AgIn4 in R-3m by HSE06 (remark: doubtful: it includes the strain energy of another functional's geometry) -> formation enthalpy 0.0 eV per atom
platinum zinc germanide PtZn$_{2}$Ge in P6$_{3}$/mmc, #194, +1.5% biaxial strain in the (0001) plane by PET-OMat-S (machine-learned potential) -> E(ε) − E(0) 5.510 meV per atom, average of the two in-plane principal stresses (tension taken as positive) 3.438 GPa
strontium copper oxide SrCu$_{2}$O$_{2}$ in I4$_{1}$/amd, #141, +1.5% uniaxial strain along [110] by r2SCAN -> effective mass of electrons 0.35 m0
ordered Na$_{0.25}$Li$_{0.75}$NbO$_{3}$ in Im-3m, #229 by r2SCAN -> calculated lowest direct bandgap 2.114 eV
Hf1 Se5 Te3 W3 in P3m1, #156 by rVV10 -> elastic stiffness coefficient c$_{33}$ 47.25 GPa, elastic stiffness coefficient c$_{44}$ 13.30 GPa, Poisson's ratio (Hill) 0.255
palladium metaarsenate in P-31m, #162, +0.5% biaxial strain in the (10-10) plane by r2SCAN -> length of lattice vector c 4.676 Å, crystal density 6.125 g cm⁻³, average nearest-neighbor distance ⟨d$_{NN}$⟩ 1.882 Å, shortest Pd–neighbor distance in the first coordination shell 2.225 Å, d$_{max}$ from Pd to its first coordination shell 2.239 Å, (10-10) out-of-plane strain -0.405 % [lab value: unstrained PdAs2O6 (P-31m): a = 4.82, c = 4.665 Å (290 K, X-ray powder diffraction)]
Sc6YInAl4N12 in Cm by PET-OMAD-S+D3(BJ) (machine-learned potential) (remark: without LO-TO splitting) -> highest-frequency Γ mode without LO–TO splitting 764 cm⁻¹
copper indium tin antimonide Cu$_{2}$In$_{2}$SnSb in R3m, #160, on the lattice of Au2In2SnSb by PBEsol (remark: doubtful) -> near-Fermi-level density of states (DOS, window half-width ≈ 0.2 eV) 0.389 states/eV per atom